DFT results

compound, symmetry, case, functional, calculated energy band gap [eV], expt.
Hf₄CP, I4₁md, -, DFT-LDA, 0.00, -
Ti₂ZrSnO₈, P422, -, LAK, 1.91, -
SnMgSb₂, I4̄2d, -, BEEF-vdW, 0.17, -
Ru₃Al₂NiPt₄, Amm2, -, HISS, 0.00, -
In₃Cu₄Ag, P3m1, -, DFT-LDA, 0.00, -
Sn₂NbSe₂S₄, C2/m, (001) in-plane biaxial strain of -0.75%, HSE06+D3(BJ), 0.00, -
ZnHg₂Be₂Te₅, I4̄m2, -, B3PW91, 1.78, -
Ag₃Rb₂KO₆, C2/m, C2/m atomic arrangement with 67% mixed pairs, HSE, 2.38, -
Ti5Co2, C2/c, +2% uniaxial strain along [010], HSE, 0.00, -
Sr3Zn4Si2, C2/m, at 6 GPa, HSE, 0.00, -
WMoRuCo5, C2, -0.8% uniaxial strain along [010], optPBE-vdW, 0.00, -
orthoenstatite-type MgGeO₃, -, (001) in-plane biaxial strain of -0.75%, HSE, 5.07, "unstrained MgGeO3 (Pbca): optical gap = 5.68 eV (polycrystal, 295 K, diffuse reflectance)"
Zn₂PbO₃, Immm, under an applied pressure of 2.5 GPa, HSE, 2.75, -
MnCdOS, Pmmn, ↑↓↑↓ spin order, WC, 0.00, -
distorted 1T-NbTe₂, -, (100) in-plane biaxial strain of -1%, r²SCAN, 0.00, "unstrained NbTe2 (C2/m): band gap = 0 eV (a metal, no gap)"
Ta2W2Ru, I4/mmm, -, PBEsol+DMFT, 0.00, -